Calculated properties

Au1 Ba1 Sc1 Te3 (Cmcm)
functional: PBEsol
Voigt–Reuss–Hill shear modulus: 20.03 GPa
VRH-averaged elastic modulus E: 52.14 GPa
isotropic Poisson ratio (VRH): 0.302
vL (polycrystal): 3.119 km s⁻¹
transverse sound velocity vt of the polycrystalline aggregate: 1.662 km s⁻¹

PdNiAs (P-62m)
functional: MACE-MPA-0 (machine-learned potential)
enthalpy of formation: -0.32 eV/atom

Al1 Ni2 Pd1 (P4/mmm), at 5 GPa
functional: HSE06
frequency of the lowest Γ-point optical mode (negative values denote imaginary frequencies): 161.9 cm-1

Ni1 O2 Rb2 (I4/mmm)
functional: r2SCAN
Γ-point frequency of the computational cell's topmost phonon branch: 845.5 cm-1
largest atomic spin magnetic moment: 1.319 Bohr magnetons

PtIn (P63/mmc)
functional: PBEsol
ab-plane electron-phonon resistivity at 300 K: 4.533 μΩ-cm
phonon-limited electrical resistivity ρc at 300 K: 9.781 μΩ-cm
electron-phonon interaction constant lambda: 0.217
electronic mean free path at T = 300 K: 23.82 nm

cubic CdS (F-43m), +4.5% shear strain between [110] and [001]
functional: PET-MAD-S 1.6 (machine-learned potential)
energy relative to the unstrained structure: 3.860 meV per atom
shearing stress (τ): 1.083 GPa

Mg1 Pd2 Pt2 (Immm)
functional: optPBE-vdW
D(E) averaged from about 0.4 eV below to about 0.4 eV above EF: 1.007 states/eV per atom

Ag2 Ga1 In1 Sr1 (Imm2)
functional: BEEF-vdW
D(E) averaged from about 0.2 eV below to about 0.2 eV above EF: 0.486 states/eV per atom

C3 F3 La2 O9 Y1 (Amm2)
functional: HSE06
remark: doubtful: it includes the strain energy of another functional's geometry
energy relative to the composition-weighted average of LaCO3F and YCO3F in their P-62m forms: 6.838 meV per atom

Ba2 O5 Y2 (C2/m), -4.5% uniaxial strain along [100]
functional: BEEF-vdW
energy relative to the unstrained structure: 12.99 meV per atom
σ (uniaxial, tension positive): -5.074 GPa

As2 In4 P1 Sb1 (P-4m2)
functional: r2SCAN+D3(BJ)
enthalpy of formation: -0.30 eV/atom

tetrataenite (NiFe), +3% uniaxial strain along [100], other dimensions held
functional: HSE06
remark: without LO-TO splitting
highest Γ-point phonon frequency: 242 cm-1

SnPdTe3S (Cm)
functional: HSE06+D3(BJ)
remark: doubtful
D(E) averaged from about 0.2 eV below to about 0.2 eV above EF: 0.325 states/eV per atom

Ca1 F6 Pb1 (R-3)
functional: SevenNet-0 (machine-learned potential)
remark: doubtful: it relaxed to a cell whose proportions differ from the given one's by over 8%
V/N: 19.2 Å3/atom

Cs4 I2 O1 (I4/mmm)
functional: AM05
remark: doubtful
mh* (harmonic average over directions): 1.105 mₑ

Nb2 Sc1 Si2 (P4/mbm)
functional: PET-MAD-S 1.6 (machine-learned potential)
remark: without LO-TO splitting
highest Γ-point phonon frequency: 436 cm-1

Ba2ZnO3 (Cmc21)
functional: PET-OMat-S (machine-learned potential)
frequency of the lowest Γ-point optical mode (negative values denote imaginary frequencies): 75.78 cm-1

hexagonal CdTe
functional: PBEsol
frequency of the lowest Γ-point optical mode (negative values denote imaginary frequencies): 26.73 cm-1

Hf1 P2 Sc1 (R-3m)
functional: HSEsol+SOC
calculated band gap Eg: 0.00 eV

anatase HfO2 (I41/amd), at 12 GPa
functional: r2SCAN0
V/N: 12.9 Å3/atom
experiment: HfO2 (P21/c) at ambient pressure: volume = 11.53 Å³/atom (diffraction)

Hg2 S2 Te3 Zn3 (Imm2), -1% uniaxial strain along [100]
functional: r2SCAN
energy relative to the unstrained structure: 0.528 meV per atom
σ (uniaxial, tension positive): -0.622 GPa

Br6 I3 Li1 Na2 (C2/m)
functional: PBEsol
average nearest-neighbor distance around Na (CN = 6): 2.978 angstrom
average nearest-neighbor distance around Li (CN = 6): 2.735 angstrom

Al6 B1 Sb7 (R3m)
functional: PBEsol
compression modulus: 57 GPa

Ta2Cu (P21/m)
functional: LDA
V/N: 15.0 Å3/atom

beta-Ti3Au (Pm-3n)
functional: r2SCAN
remark: without LO-TO splitting
highest Γ-point phonon frequency: 318 cm-1

Ca1 Mo2 O4 (I41/amd)
functional: PBEsol+U+SOC
net magnetization: 0.00 μ_B/atom

Mg1 S4 Si1 Tl2 (I-42m)
functional: SCAN+rVV10
mh* (harmonic average over directions): 0.677 mₑ

In1 Ni1 Sc1 Zn1 (F-43m)
functional: MACE-MPA-0 (machine-learned potential)
V/N: 16.7 Å3/atom

Fe1 O3 Sr2 (Immm)
functional: optB86b-vdW
remark: doubtful: it includes the strain energy of another functional's geometry
enthalpy of formation: -2.45 eV/atom

Zn2AlGa3O8 (R-3m)
functional: r2SCAN
Γ-point frequency of the computational cell's topmost phonon branch: 724.6 cm-1
energy relative to the composition-weighted average of ZnGa2O4 and ZnAl2O4 in their Fd-3m forms: 5.536 meV per atom

Cd6 S3 Se2 Te1 (P31m)
functional: PBEsol
c13: 38.68 GPa
c33: 86.22 GPa
c44: 13.14 GPa
isotropic Poisson ratio (VRH): 0.367
vL (polycrystal): 3.719 km s⁻¹
transverse sound velocity vt of the polycrystalline aggregate: 1.704 km s⁻¹

Au1 Cd1 Cs1 Se2 (Cmme), +1.5% biaxial strain in the (001) plane
functional: r2SCAN
remark: without LO-TO splitting
highest Γ-point phonon frequency: 230 cm-1